First-principles data

* ordered Cd₀.₅Zn₀.₅O (P3m1), neutral vacant Cd site (site 2 of 3), 36-atom cell: DFT (PBEsol) (remark: doubtful: the moment doesn't fit the electron count, so bands are partly filled on this k-mesh) total spin magnetic moment of the cell 1.747 Bohr magnetons, largest single-site spin moment (m_max) 0.324 Bohr magnetons
* CdZnS2 (R3m), (11-20) surface, 11.8 Å film: DFT (PBEsol) surface formation energy 0.40 J m-2
* argutite (germania), (001) slab, 8.7 Å film: HSE06@PBE EA 6.42 eV
* ordered Ta₀.₅Nb₀.₅P (Pc), Si-on-P substitution (site 2 of 2), 25% Si: r2SCAN meta-GGA theoretical energy gap between occupied and unoccupied states 0.000 eV
* Li₆Cl₄IBr (Cmmm): PBEsol+D3(BJ) bulk elastic modulus 34 GPa
* Ga4AlAs5 (I-4), neutral As vacancy (next to 4 Ga), 40-atom cell, from the pure elements: DFT (PBEsol) (remark: doubtful) E_form 3.24 eV
* Si3GeC2 (Cc), (010) surface, 15.1 Å film: PBE+D3(BJ) WF 4.98 eV
* YSc (P-6m2), (11-20) slab, 3.4 Å film: DFT (PBEsol) mean nearest-neighbor separation 3.213 Å, separation of the film's two opposite outermost atomic planes 2.008 Å, min. internuclear distance 3.213 Å
* NaBiS2 (R-3m), (11-20) surface, 12.2 Å film: r2SCAN meta-GGA ionization energy 4.96 eV
* ordered Sn₀.₁₂₅Ge₀.₈₇₅S₀.₁₂₅Se₀.₈₇₅ (Pm), neutral Ge self-interstitial, 32-atom cell, from the pure elements: optB88-vdW (remark: doubtful: it includes the strain energy of another functional's geometry) E_form 2.21 eV
* Cs₄PdNiSb₄ (C2/m): DFT (PBEsol) a 14.81 Å, b-axis length 7.555 Å, c lattice constant 6.606 Å, density 5.319 g/cm³, mean nearest-neighbor separation 2.952 Å, conventional unit cell angle β 91.22 degrees
* costibite (cobalt antimony sulfide): DFT (PBEsol) a 3.581 Å, b-axis length 4.791 Å, c lattice constant 5.753 Å; vs expt.: a = 3.608, b = 4.873, c = 5.852 Å (diffraction, on the paper's own axes)
* In₂AlN₃, (100)-oriented film, about 10 Å thick (on the ordered crystal's own axes): WC theoretical band gap 0.90 eV
* ordered Sn₀.₅Ge₀.₅O₂, (100)-oriented film, about 10 Å thick ({110} on the underlying tetragonal axes), with Se for the outermost O: DFT (PBEsol) mean nearest-neighbor separation 2.017 Å, distance between the outermost atomic planes 10.95 Å, distance from a substituent to the closest unsubstituted atom of the slab 2.627 Å
* ordered Bi₂S₁.₅Se₁.₅ (C2/m), free-standing 2D crystal, 1 layer: PBE0@PBE theoretical band gap 2.18 eV
* LiMgN (Pnma), (001) surface, 12.5 Å film: DFT (PBE) (remark: doubtful: it includes the strain energy of another functional's geometry) surface formation energy 1.76 J m-2